Computed values

We ran r2SCAN meta-GGA on RuSc2Te2 (space group I-42d) and found that its V/N is 23.4 Å3/atom.
We ran r²SCAN+rVV10 on ordered Cs0.5Na0.5Br (space group P4/mmm) and found that its V/N is 37.7 Å3/atom.
When ClCu2F5K2 (space group P4/mbm) is calculated with r²SCAN+rVV10, the V/N is 14.7 Å3/atom.
When MnSe2Zn (space group R3m) is calculated with r2SCAN meta-GGA, the V/N is 23.9 Å3/atom.
When RuSi3Th2 (space group Imm2) is calculated with r2SCAN meta-GGA, the V/N is 20.6 Å3/atom.
Experiment gives As2K2Ni (Cmcm) a volume of 26.32 Å³/atom (diffraction). When As2K2Ni (space group Cmcm) is calculated with GGA-PBE, the V/N is 28.4 Å3/atom.
When CeN5Zr4 (space group R-3m) is calculated with GGA-PBE, the V/N is 12.8 Å3/atom.
When HfNiZr (space group P4/mbm) is calculated with GGA-PBE, the V/N is 18.2 Å3/atom.
When Cs2AgP (space group Cmcm) is calculated with HSE06 hybrid DFT, the V/N is 35.7 Å3/atom.
When AgBiO3 (R-3) is measured, the volume is 14.81 Å³/atom (diffraction). We ran r2SCAN meta-GGA on ilmenite silver bismuthate and found that its V/N is 14.7 Å3/atom.
We ran r²SCAN+rVV10 on Mn4P2Se (space group I-4m2) and found that its V/N is 19.9 Å3/atom.
We ran r2SCAN meta-GGA on HfCd (space group P4/mmm) and found that its V/N is 20.8 Å3/atom.
When Li2Ba3Cd2S6 (space group R-3m) is calculated with r²SCAN+rVV10, the V/N is 26.0 Å3/atom.
We ran r2SCAN meta-GGA on Nb2O3Ta (space group P4/mmm) and found that its V/N is 12.5 Å3/atom.
We ran r2SCAN meta-GGA on Ca8N5 (space group F-43m) and found that its V/N is 20.4 Å3/atom.
We ran r²SCAN+U+rVV10 on Cs2CuVCl6 (space group P-3m1) and found that its V/N is 26.0 Å3/atom.
We ran GGA-PBEsol on Ge2O6Pb (space group P-31m) and found that its V/N is 10.9 Å3/atom.
When Al2PbTe4 (space group P4/nbm) is calculated with r²SCAN+rVV10, the V/N is 32.0 Å3/atom.
We ran r2SCAN meta-GGA on CNbW (space group R3m) and found that its V/N is 13.2 Å3/atom.
Measurements on PbClF (P4/nmm) find a volume of 20.40 Å³/atom (diffraction). When matlockite (lead chlorofluoride) is calculated with PBE0, the V/N is 20.6 Å3/atom.
As measured, Y6WO12 (R-3) has a volume of 13.48 Å³/atom (diffraction). We ran r2SCAN meta-GGA on Y6WO12 (space group R-3) and found that its V/N is 13.5 Å3/atom.
We ran PBE0 on KO8S2Sc (space group P-3m1) and found that its V/N is 15.6 Å3/atom.
We ran HSE06 hybrid DFT on calcium fluoroberyllate (space group I41/amd) and found that its V/N is 12.2 Å3/atom.
We ran r2SCAN meta-GGA on CoRhO4 (space group Fdd2) and found that its V/N is 9.4 Å3/atom.